First-principles data

| crystal | symmetry | system | method | remark | result | measured |
|---|---|---|---|---|---|---|
| wurtzite AlP | P63mc | - | GGA-PBE | - | atomic volume 20.9 Å³ per atom | - |
| ordered Hf₀.₅Ti₀.₅O₂ | R-3m, No. 166 | - | r2SCAN meta-GGA | - | heat of formation -3.45 eV per atom | HfTiO4 (orthorhombic alpha-PbO2 type, disordered, Pbcn): formation enthalpy = -2034 kJ/mol (powder, 298 K, oxide-melt solution calorimetry with tabulated oxide enthalpies) |
| GeBi2SeTe3 | Imm2 | at 3 GPa | HSE03 | doubtful: the gap is so narrow that the bands may be crossed or inverted | computed bandgap energy 0.09 eV | - |
| NaSbTe₂ | P4/mmm, No. 123 | - | PET-OMat-S (machine-learned potential) | - | incompressibility 40 GPa | - |
| Ta3Nb3Sn2 | Pmm2 | -2% uniaxial strain along [100] | GGA-PBEsol | - | cell parameter a 5.097 angstrom; lattice parameter b 5.340 angstrom; c-axis lattice parameter 5.298 angstrom; volumetric mass density 12.20 g/cm³; ⟨dNN⟩ 2.646 angstrom; shortest Nb–neighbor distance in the first coordination shell 2.520 angstrom | - |
| In₆PN₅ | P31m, No. 157 | - | GGA-PBEsol | without LO-TO splitting | top zone-centre optical mode 556 cm^-1 | - |
| Mg₃CdS₃Te | P3m1, No. 156 | - | GLLB-SC | - | electron effective mass 0.28 m_e | - |
| Zr₃Cl₄F₂ | - | freestanding sheet | r2SCAN meta-GGA | - | ionization potential 4.20 eV | - |
| ordered GaP₀.₅As₀.₅ | P3m1, No. 156 | (10-10) in-plane biaxial strain of -2% | GGA-PBEsol | without LO-TO splitting | top zone-centre optical mode 367 cm^-1 | - |
| Ga₆InAlSb₈ | F-43m, No. 216 | under biaxial strain of +3% in the (110) plane, other dimensions fixed | GGA-PBE | - | total energy per atom referenced to zero strain 16.76 meV per atom; average in-plane stress (σxx + σyy)/2 (tensile > 0) 2.804 GPa | - |
| TaNb₂TiO₈ | Pm, No. 6 | (010) in-plane biaxial strain of -1.6% | r2SCAN meta-GGA | - | atomic volume 11.3 Å³ per atom | - |
| CdI2-type tin diselenide | - | - | HSE06@PBE | - | computed bandgap energy 0.92 eV | band gap = 1.0 eV (CdI2 type (C6), indirect) |
| Nb2CoNiSi2 | R-3m | - | SevenNet-l3i5 (machine-learned potential) | - | c44 62.35 GPa; νH 0.383; longitudinal sound speed in the polycrystalline material 6.013 km s⁻¹; transverse wave speed cT in a polycrystalline solid 2.620 km s⁻¹; elastic Debye temperature θD 353.4 K | - |
| AlGaLi₂Te₄ | I-4, No. 82 | - | PET-MAD-S 1.6 (machine-learned potential) | - | c44 20.30 GPa | - |
| B2 RuNb | Pm-3m, No. 221 | - | GGA-PBEsol | - | electronic density of states near the Fermi level (within about 0.2 eV) 1.532 states/eV per atom; average Fermi velocity 3.450 10⁵ m/s | - |
| TiSn₂S₃Se₃ | - | freestanding sheet | HSE06 hybrid DFT | - | computed lowest direct band-gap energy E_dir 1.269 eV | - |